HSE06 predicts that TeO2 in P-42_1m, #113 has a calculated band gap of 3.87 eV. In the lab, TeO2 (α, P41212) shows an optical gap of 3.75 eV.
r²SCAN+rVV10 predicts that BiTe in P-3m1 has a magnetic moment of 0.00 μB/atom.
r²SCAN+U predicts that Cs3NiO2(O2)2 in P-1 has a density of 4.05 g/cm³ and an energy above competing phases of 4 meV/atom.
PBE gives CsMgP in P4/nmm a density of 3.42 g/cm³ and a cohesive energy of 2.54 eV/atom.
r²SCAN+rVV10 gives CoMn3Te4 in P-42m, #111 a density of 5.43 g/cm³, an energy above competing phases of 75 meV/atom and a cohesive energy of 3.56 eV/atom.
r²SCAN+rVV10 predicts that CaSn2As2 in R-3m has a volume of 25.9 Å³/atom.
r2SCAN predicts that PbCl2 in Fm-3m, #225 has a volume of 28.7 Å³/atom. Experiment gives PbCl2 (Pnma) a volume of 25.91 Å³/atom (diffraction).
r2SCAN gives K3FeO3 in C2/m, #12 a calculated band gap of 2.14 eV.
PBE predicts that Ce2PTe in R-3m, #166 has a largest atomic moment of 0.77 μB, a magnetisation of 0.00 T, a size of the spin polarisation at Fermi level of 0.0 % and a lead of parallel spins over the best other order of -3 meV per magnetic atom.
r2SCAN gives Ac2AuTl in Fm-3m, #225 (no spin) a volume of 32.5 Å³/atom.
r²SCAN+rVV10 gives Ag2Ba3O5Br in P4/mmm, #123 a magnetic moment of 0.00 μB/atom.
r²SCAN+rVV10 gives LaIrI in P6_3/mmc, #194 a formation energy of -1.25 eV/atom.
r²SCAN+rVV10 gives SrAl2Cl8 in C2/c a density of 2.26 g/cm³, an energy above competing phases of -8 meV/atom and a cohesive energy of 3.97 eV/atom.
HSE06 gives SrSO4 in I-42m a volume of 14.5 Å³/atom. In experiments on SrSO4 (Pnma), the volume is 12.78 Å³/atom (diffraction).
r2SCAN predicts that Ba3Fe2F10 in I4/mmm, #139 has a volume of 15.6 Å³/atom.
r²SCAN+U gives NaMnBO3 in C2/c a density of 3.51 g/cm³ and an energy above competing phases of 16 meV/atom.